Computed values

At the fully quasi-harmonic phonons in HSE06 (with r²SCAN's k-mesh correction) level, tetragonal PtZn3 in I4/mmm, #139 shows a mean linear thermal expansivity at T = 300 K from fully quasi-harmonic HSE06 phonons of 17.6 ×10⁻⁶ K⁻¹. At the fully quasi-harmonic phonons in HSE06 (with r²SCAN's k-mesh correction) level, tetragonal CuInSnSe4 in I-4, #82 shows a mean linear thermal expansivity at T = 300 K from fully quasi-harmonic HSE06 phonons of 12.0 ×10⁻⁶ K⁻¹. According to HSE06 hybrid DFT, CuAu-I ordered InGaAs2 in P-4m2 has a mean linear thermal expansivity at T = 300 K from fully quasi-harmonic HSE06 phonons of 6.1 ×10⁻⁶ K⁻¹ and a degree of cancellation of the positive part of the thermal expansion by negative-γ phonon modes at 300 K with the HSE06 hybrid functional of 14 %. According to fully quasi-harmonic phonons in HSE06 (with r²SCAN's k-mesh correction), CaLu2O4 in Pnma has a mean linear thermal expansivity at T = 300 K from fully quasi-harmonic HSE06 phonons of 12.1 ×10⁻⁶ K⁻¹. According to fully quasi-harmonic phonons in HSE06 (with r²SCAN's k-mesh correction), B1 scandium nitride has a mean linear thermal expansivity at T = 300 K from fully quasi-harmonic HSE06 phonons of 8.1 ×10⁻⁶ K⁻¹. In experiments on it, the linear thermal expansion coefficient is 8.4 10⁻⁶/K (face-centred cubic, 293 to 1343 K). At the fully quasi-harmonic phonons in HSE06 (with r²SCAN's k-mesh correction) level, defect chalcopyrite mercury gallium telluride shows a mean linear thermal expansivity at T = 300 K from fully quasi-harmonic HSE06 phonons of 10.7 ×10⁻⁶ K⁻¹. At the fully quasi-harmonic phonons in HSE06 (with r²SCAN's k-mesh correction) level, MgGeAs2 in I-42d shows a mean linear thermal expansivity at T = 300 K from fully quasi-harmonic HSE06 phonons of 5.3 ×10⁻⁶ K⁻¹. According to HSE06 hybrid DFT, tetragonal Cu2InBSe4 in I-42m, #121 has a mean linear thermal expansivity at T = 300 K from fully quasi-harmonic HSE06 phonons of 10.5 ×10⁻⁶ K⁻¹, a degree of cancellation of the positive part of the thermal expansion by negative-γ phonon modes at 300 K with the HSE06 hybrid functional of 6 %, a HSE06 minimum directional coefficient of thermal expansion α_min at 300 K of 6.7 ×10⁻⁶ K⁻¹ and a highest linear CTE in any direction at 300 K from HSE06 of 16.4 ×10⁻⁶ K⁻¹. At the fully quasi-harmonic phonons in HSE06 (with r²SCAN's k-mesh correction) level, cubic Sc3GaC in Pm-3m, #221 shows a mean linear thermal expansivity at T = 300 K from fully quasi-harmonic HSE06 phonons of 7.9 ×10⁻⁶ K⁻¹. At the fully quasi-harmonic phonons in HSE06 (with r²SCAN's k-mesh correction) level, rhombohedral CdAlSbTe in R3m, #160 shows a mean linear thermal expansivity at T = 300 K from fully quasi-harmonic HSE06 phonons of 5.6 ×10⁻⁶ K⁻¹. According to fully quasi-harmonic phonons in HSE06 (with r²SCAN's k-mesh correction), HgCd3Te4 in P-43m has a mean linear thermal expansivity at T = 300 K from fully quasi-harmonic HSE06 phonons of 7.6 ×10⁻⁶ K⁻¹. At the fully quasi-harmonic phonons in HSE06 (with r²SCAN's k-mesh correction) level, Ba3CrN3 in P63/m shows a mean linear thermal expansivity at T = 300 K from fully quasi-harmonic HSE06 phonons of 14.5 ×10⁻⁶ K⁻¹. According to fully quasi-harmonic phonons in HSE06 (with r²SCAN's k-mesh correction), monoclinic Ca2AgTaO6 in P21/m, #11 has a mean linear thermal expansivity at T = 300 K from fully quasi-harmonic HSE06 phonons of 8.0 ×10⁻⁶ K⁻¹. At the fully quasi-harmonic phonons in HSE06 (with r²SCAN's k-mesh correction) level, 413 MAX phase AlTi4N3 shows a mean linear thermal expansivity at T = 300 K from fully quasi-harmonic HSE06 phonons of 7.1 ×10⁻⁶ K⁻¹. Experimentally, AlTi4N3 (P63/mmc) has a linear thermal expansion coefficient of 9.7 10⁻⁶/K (polycrystal, 298 to 1370 K, dilatometry). According to fully quasi-harmonic phonons in HSE06 (with r²SCAN's k-mesh correction), rhombohedral La3YO6 in R-3, #148 has a mean linear thermal expansivity at T = 300 K from fully quasi-harmonic HSE06 phonons of 7.9 ×10⁻⁶ K⁻¹. According to fully quasi-harmonic phonons in HSE06 (with r²SCAN's k-mesh correction), GaAl3As4 in P-43m has a mean linear thermal expansivity at T = 300 K from fully quasi-harmonic HSE06 phonons of 4.7 ×10⁻⁶ K⁻¹. According to fully quasi-harmonic phonons in HSE06+D3 (with r²SCAN's k-mesh correction), GaAlTe2 in P-6m2 has a mean linear thermal expansivity at T = 300 K from fully quasi-harmonic HSE06 phonons of 8.7 ×10⁻⁶ K⁻¹. According to fully quasi-harmonic phonons in HSE06 (with r²SCAN's k-mesh correction), α-PbO2-type calcium chloride has a mean linear thermal expansivity at T = 300 K from fully quasi-harmonic HSE06 phonons of 15.1 ×10⁻⁶ K⁻¹. In the lab, CaCl2 (Pnnm) shows a linear thermal expansion coefficient of 22.3 10⁻⁶/K (300 to 463 K). At the fully quasi-harmonic phonons in HSE06 (with r²SCAN's k-mesh correction) level, tetragonal Ga2TeS2 in I41md, #109 shows a mean linear thermal expansivity at T = 300 K from fully quasi-harmonic HSE06 phonons of 9.2 ×10⁻⁶ K⁻¹. According to fully quasi-harmonic phonons in HSE06 (with r²SCAN's k-mesh correction), inverse spinel magnesium orthostannate in Imma, #74 has a mean linear thermal expansivity at T = 300 K from fully quasi-harmonic HSE06 phonons of 7.2 ×10⁻⁶ K⁻¹. At the fully quasi-harmonic phonons in HSE06 (with r²SCAN's k-mesh correction) level, gamma-dicalcium silicate in Pnma, #62 shows a mean linear thermal expansivity at T = 300 K from fully quasi-harmonic HSE06 phonons of 9.1 ×10⁻⁶ K⁻¹. When Ca2SiO4 (β, P21/c) is measured, the linear thermal expansion coefficient is 14.4 10⁻⁶/K (mean). At the fully quasi-harmonic phonons in HSE06 (with r²SCAN's k-mesh correction) level, tetragonal In2AsP in P-4m2, #115 shows a mean linear thermal expansivity at T = 300 K from fully quasi-harmonic HSE06 phonons of 5.2 ×10⁻⁶ K⁻¹. According to fully quasi-harmonic phonons in HSE06 (with r²SCAN's k-mesh correction), triclinic La2W2O9 in P-1, #2 has a mean linear thermal expansivity at T = 300 K from fully quasi-harmonic HSE06 phonons of 6.7 ×10⁻⁶ K⁻¹. According to fully quasi-harmonic phonons in HSE06 (with r²SCAN's k-mesh correction), Ti2GeC MAX phase in P63/mmc has a mean linear thermal expansivity at T = 300 K from fully quasi-harmonic HSE06 phonons of 8.0 ×10⁻⁶ K⁻¹. In experiments on Ti2GeC (P63/mmc), the linear thermal expansion coefficient is 8.6 10⁻⁶/K (211 MAX phase, along c, high-temperature diffraction). At the fully quasi-harmonic phonons in HSE06 (with r²SCAN's k-mesh correction) level, ZnAl2GeN4 in I-42m shows a mean linear thermal expansivity at T = 300 K from fully quasi-harmonic HSE06 phonons of 3.5 ×10⁻⁶ K⁻¹. At the fully quasi-harmonic phonons in HSE06 (with r²SCAN's k-mesh correction) level, wolframite-type scandium niobate in P2/c, #13 shows a mean linear thermal expansivity at T = 300 K from fully quasi-harmonic HSE06 phonons of 4.6 ×10⁻⁶ K⁻¹. At the fully quasi-harmonic phonons in HSE06 (with r²SCAN's k-mesh correction) level, YCu2 in Imma shows a mean linear thermal expansivity at T = 300 K from fully quasi-harmonic HSE06 phonons of 18.3 ×10⁻⁶ K⁻¹. At the fully quasi-harmonic phonons in HSE06 (with r²SCAN's k-mesh correction) level, rhombohedral calcium cyanamide in R-3m, #166 shows a mean linear thermal expansivity at T = 300 K from fully quasi-harmonic HSE06 phonons of 10.8 ×10⁻⁶ K⁻¹. According to fully quasi-harmonic phonons in HSE06 (with r²SCAN's k-mesh correction), tetragonal Ag2MgGeSe4 in I-4, #82 has a mean linear thermal expansivity at T = 300 K from fully quasi-harmonic HSE06 phonons of 8.3 ×10⁻⁶ K⁻¹.